When B1 PbSe is calculated with GGA-PBEsol, the G_VRH is 29.03 GPa, the Young's modulus (Voigt–Reuss–Hill average) is 73.19 GPa, the stiffness matrix element C11 is 127.8 GPa, the stiffness matrix element C12 is 12.56 GPa, the stiffness matrix element C44 is 17.64 GPa and the Poisson's ratio (Voigt–Reuss–Hill average) is 0.261. In the lab, PbSe (Fm-3m) shows a shear modulus of 26.2 GPa (isotropic average of measured elastic constants), a Young's modulus of 64.8 GPa, a C11 of 123.7 GPa (300 K), a C12 of 19.7 GPa (rock salt, 77.4 K), a C44 of 15.9 GPa (300 K) and a Poisson's ratio of 0.29 (rock salt, ultrasonic sound velocity).
We ran PET-OMat-S (machine-learned potential) on Hf5ZrN6 (P-6m2) and found that its G_VRH is 143.1 GPa, its Young's modulus (Voigt–Reuss–Hill average) is 357.5 GPa, its stiffness matrix element C11 is 455.8 GPa, its stiffness matrix element C12 is 143.0 GPa, its stiffness matrix element C13 is 116.4 GPa and its stiffness matrix element C33 is 475.0 GPa.
We ran MACE-MPA-0 (machine-learned potential) on titanium iridium oxide (TiIrO4) (P2_1/c) and found that its G_VRH is 98.50 GPa and its Young's modulus (Voigt–Reuss–Hill average) is 260.9 GPa.
When Nb3MoCo2 (Fmm2) is calculated with PET-OMat-S (machine-learned potential), the G_VRH is 64.87 GPa and the Young's modulus (Voigt–Reuss–Hill average) is 176.0 GPa.